* Sr6In2GaSi3 (C2, no. 5): r²SCAN average distance between In and its 2 nearest neighbours 2.748 Å, average distance between Ga and its 2 nearest neighbours 2.587 Å
* ZrRuFePb (F-43m, no. 216): r²SCAN near-Fermi-level density of states (DOS, window half-width ≈ 0.2 eV) 0.200 states/eV per atom, Fermi velocity averaged over the Fermi surface 1.665 10⁵ m/s
* Cd5HgSSe5 (R3): Stillinger-Weber (force field) softest optical mode frequency at q = 0 (negative if unstable) 69.50 cm^-1
* CsK3AuCl3 (Pm-3m, no. 221): GGA-PBEsol theoretical minimum direct energy gap 3.953 eV
* ZrRuAl (P-62m, no. 189): PET-OMat-S (machine-learned potential) modulus of rigidity (Hill average) 50.82 GPa, Hill-averaged Young's modulus 136.8 GPa, second-order elastic constant C11 204.3 GPa, second-order elastic constant C12 127.0 GPa, second-order elastic constant C13 116.9 GPa, second-order elastic constant C33 199.7 GPa
* SrZrO2Te (P4mm): DD-r2SCANH theoretical bandgap 2.29 eV
* SrNiF6 (R-3m): r2SCAN+rVV10 theoretical bandgap 2.08 eV
* Nb2Ag (P4/nmm, no. 129): GGA-PBEsol atomic volume 17.3 Å^3/atom
* Ga2NAs (P3m1, no. 156), ε_biax = -0.5% in the (0001) plane: r²SCAN ρ_0 × λ (∥ c) 99.01 10⁻¹⁶ Ω m², strain energy 0.523 meV per atom, half-trace of the in-plane stress tensor (compression negative) -1.055 GPa
* ordered Ba0.75Ca0.25 (Fm-3m, no. 225): GGA-PBEsol room-temperature resistivity 102.3 μΩ-cm
* V3Nb3Ir2 (R32): r²SCAN e-ph resistivity at 300 K (I ∥ ab) 23.66 μΩ-cm, ρ_ph(300 K) along c 23.69 μΩ-cm, electron-phonon mass enhancement parameter λ 0.318, average distance an electron travels between collisions at 300 K 6.541 nm
* YTlTe2 (R-3m): PET-MAD-S 1.6 (machine-learned potential) atomic volume 34.8 Å^3/atom
* CdB2PbO6 (R-3, no. 148): r²SCAN crystal density 6.422 g/cm³, average nearest-neighbour interatomic distance 1.549 Å, lattice parameter along the a axis 4.934 Å, lattice constant c 16.09 Å, ⟨d_NN⟩ (Pb site, 6-fold coordination) 2.177 Å
* BaRuP (P4/nmm, no. 129): r²SCAN e-ph resistivity at 300 K (I ∥ ab) 39.78 μΩ-cm, ρ_ph(300 K) along c 70.88 μΩ-cm, electron-phonon mass enhancement parameter λ 0.248, average distance an electron travels between collisions at 300 K 7.722 nm
* Mg3AsClI2 (Pm): r²SCAN crystal density 3.156 g/cm³, average nearest-neighbour interatomic distance 2.596 Å, lattice parameter along the a axis 7.227 Å, b-axis length 4.363 Å, lattice constant c 7.293 Å, lattice angle β of the conventional cell 90.87 degrees
* W2RuNi (Pmm2, no. 25), +1% axial strain in the [001] direction: PET-OMat-S (machine-learned potential) (remark: without LO-TO splitting) highest-frequency Γ mode without LO–TO splitting 223 cm^-1
* SrO2 (strontium dioxide) (Cmcm, no. 63): HSE (remark: without LO-TO splitting) highest-frequency Γ mode without LO–TO splitting 942 cm^-1 [lab value: SrO2 (I4/mmm): highest zone-centre phonon = 865 cm⁻¹ (powder, Raman)]
* Ta6O (C2/m, no. 12), ε_biax = -1.2% in the (001) plane: HSE atomic volume 16.0 Å^3/atom
* VF5 (vanadium(V) fluoride) (P4/n, no. 85): vdW-DF2 softest optical mode frequency at q = 0 (negative if unstable) 48.98 cm^-1
* Cs3AuSeS (R3c): r²SCAN theoretical minimum direct energy gap 2.410 eV
* AuSn (P21/m): GGA-PBEsol near-Fermi-level density of states (DOS, window half-width ≈ 0.2 eV) 0.419 states/eV per atom, Fermi velocity averaged over the Fermi surface 9.656 10⁵ m/s, Drude ħω_p (rms average over x, y and z) 8.178 eV, directionally averaged resistivity–mean free path product 8.894 10⁻¹⁶ Ω m²
* ordered Mg0.75Cd0.25 (Fm-3m, no. 225), in the Mg3Nd lattice: SOGGA softest optical mode frequency at q = 0 (negative if unstable) 81.56 cm^-1
* RbCd4P2As (R-3m, no. 166), ε_biax = +1.5% in the (0001) plane: r2SCANh theoretical minimum direct energy gap 0.626 eV, strain energy 4.023 meV per atom, half-trace of the in-plane stress tensor (compression negative) 1.609 GPa
* TiWGe2Si2 (F222, no. 22): PET-MAD-S 1.6 (machine-learned potential) heat of formation -0.25 eV/atom